DFT results

LDA run on SnHfSiO6 [P2], -3% uniaxial strain along [010] finished: mean electron mass = 0.76 m_e
MACE-MPA-0 (machine-learned potential) run on Ag6 Mo1 [Fm-3m], -1.5% strain along the [111] axis, no transverse cell relaxation finished: energy relative to the unstrained cell = 2.013 meV/atom, uniaxial stress, positive in tension = -2.244 GPa
GLLB-SC run on ordered In0.25Ga0.75N [Amm2], under biaxial strain of -1% in the (010) plane finished: mean electron mass = 0.13 m_e
PBEsol run on cotunnite-type strontium hydride [Pnma] finished: calculated smallest direct gap = 3.659 eV
rev-vdW-DF2 run on altaite (lead telluride) finished: volume = 36 Å³/atom; vs measured: volume 33.60 Å³/atom (diffraction)
PBEsol run on Co2 Sc3 Si3 [Cmcm], pressurized to 10 GPa finished: density of states within about 0.4 eV of the Fermi level = 0.643 states/eV per atom
PBEsol run on cadmium sulphide (CdS) [R3m] finished: calculated smallest direct gap = 1.212 eV; vs measured: CdS (wurtzite, P63mc): band gap 2.5 eV
RPBE+U run on Cl2 Ni1 O8, ultrathin sheet finished: net moment = 0.2 μB/atom
PBE+D3(BJ) run on Mo2SeTe3, sheet, +3% biaxial strain in its plane finished: mean distance to the nearest neighbour = 2.671 Å, height between the outermost atoms = 10.13 Å, shortest distance from Te to its first shell of neighbours = 2.691 Å, longest distance from Te to its first shell of neighbours = 2.872 Å
PBE run on Al3 As1 N2 [P3m1] finished: volume = 14 Å³/atom
r2SCAN+D3(BJ) run on Nb1 Se2 Te2 W1 [P-6m2] finished: density = 8.093 g/cm³, mean distance to the nearest neighbour = 2.666 Å, lattice constant a = 3.451 Å, lattice constant c = 13.73 Å, mean distance from the Nb site to its 6 nearest neighbours = 2.769 Å
GFN1-xTB (tight binding) run on Ge3 Si2 Sn1 [P3m1] finished: volume = 25 Å³/atom